First-principles data

monoclinic CuSe2Cl (P2_1/c), sheet, 5 layers / LDA / computed bandgap energy: 0.6 eV; vs lab value: bulk CuSe2Cl (P21/c): band gap 1.45 eV
Zn2TeSe (P4mm) / TASK / computed bandgap energy: 2.0 eV; vs lab value: ZnSe0.5Te0.5 (alloy, F-43m): band gap 2.3 eV
triclinic Ni2PtPdFe3 (P-1) / LDA / computed bandgap energy: 0.0 eV
tetragonal GaInCdGeN4 (I-4) / LDA / computed bandgap energy: 0.6 eV
PbSn5Se6 (C2/m), (010) surface, 19.0 Å film / r2SCAN / computed bandgap energy: 0.0 eV
alpha-cristobalite silica (P4_12_12), (001)-oriented surface, 8.8 Å film / HSE06 / computed bandgap energy: 5.4 eV; vs lab value: bulk SiO2 (α-quartz, P3121): band gap 8.9 eV
delafossite copper aluminum oxide (R-3m) / MS0 / computed bandgap energy: 2.1 eV
orthorhombic GaIn2BP4 (Pmm2) / r²SCANh / computed bandgap energy: 1.3 eV
tetragonal MgCa4Sr (P4/mmm), (101)-oriented surface, 11.6 Å film / HSE06 / computed bandgap energy: 0.0 eV
monoclinic Ga5InSe2S4 (Cm), sheet, 1 layer / HSE12 / computed bandgap energy: 3.3 eV
Zr3Fe (P4/mmm), (110) surface, 6.8 Å film / HSE06 / computed bandgap energy: 0.0 eV
orthorhombic Mo2TaTi (Cmcm), (110)-oriented surface, 10.3 Å film / HSE06 / computed bandgap energy: 0.0 eV